[r2SCAN+rVV10] HSnPO3 (space group Cc, #9), 2D form, thickness of 2 layers: calculated smallest direct gap = 4.292 eV
[GLLB-SC] PbGeBr2I2 (space group P2/m, #10), 2D form, thickness of 3 layers: calculated smallest direct gap = 3.472 eV
[PBEsol+D3] InAlO3 (space group R3c, #161), (11-20) surface plane, t_film = 7.7 Å: calculated smallest direct gap = 1.792 eV
[PBEsol] cubic SrF2 (space group Fm-3m), (110) surface, 8.2 Å film: calculated smallest direct gap = 5.636 eV
[HSE06@PBE] monoclinic InGaO3 (space group C2/m, #12), (100) surface plane, t_film = 19.4 Å (remark: doubtful: differences from other cells or methods may come from unequal k-meshes, smearings or other settings): calculated smallest direct gap = 3.133 eV; vs experimental value: bulk InGaO3 (β-Ga2O3 type, C2/m): band gap = 3.3 eV (approximate)
[WC] rock salt MgSe (space group Fm-3m, #225): calculated smallest direct gap = 2.321 eV; vs experimental value: MgSe (zincblende, F-43m): band gap = 4.0 eV
[HSE06@PBE] AlPO4 (space group I-4, #82): calculated smallest direct gap = 7.561 eV
[HSE06] MoSTe (space group P63mc, #186): calculated smallest direct gap = 1.846 eV
[PBEsol] AgReO4 (space group I41/a), (001) surface, 5.7 Å film: calculated smallest direct gap = 1.883 eV
[HSE03] SnGe2SSe2 (space group P3m1, #156), (11-20) surface plane, t_film = 5.9 Å: calculated smallest direct gap = 0.912 eV
[PBEsol+D3(BJ)] CdZn2Se3 (space group Imm2), (010) surface, 12.5 Å film: calculated smallest direct gap = 1.647 eV
[HSE06@PBE] PbBr2 (space group R-3m), sheet, 2 layers: calculated smallest direct gap = 3.618 eV; vs experimental value: bulk PbBr2 (Pnma): optical gap = 3.93 eV (8 K, two-photon excitation spectroscopy)
[HSE06] SnBiSbTe4 (space group R3m, #160): calculated smallest direct gap = 0.495 eV
[PBEsol] GaN, (10-10) film, about 11 Å thick, with Sc for the outermost Ga: calculated smallest direct gap = 1.389 eV
[HSE06@PBE] α′-Ga2S3 (space group Cc, #9): calculated smallest direct gap = 2.773 eV; vs experimental value: band gap = 3.2 eV
[PBE+D3(BJ)] InSbSe3 (space group R3m, #160), 2D form, 1L: calculated smallest direct gap = 1.282 eV; vs experimental value: bulk InSbSe3 (Pnma): band gap = 0.92 eV (optical measurement)